First-principles data

Within vdW-DF-C09, Mn replacing Cr (Mn_{Cr}) in WCr4Al (F-43m) (1-in-16 replacement) is found to have a density of states within about 0.4 eV of the Fermi level of 0.752 states/eV per atom.

L10 NiPt (P4/mmm) was studied in BEEF-vdW, where its density of states within about 0.4 eV of the Fermi level equals 1.444 states/eV per atom, its spin polarisation near the Fermi level equals -39.30 % and its largest spin moment on one atom equals 0.717 μB. Measurements on Ni0.5Pt0.5 (alloy, Fm-3m) find an ordered moment of 0.28 μB (for Ni, magnetic diffuse neutron scattering).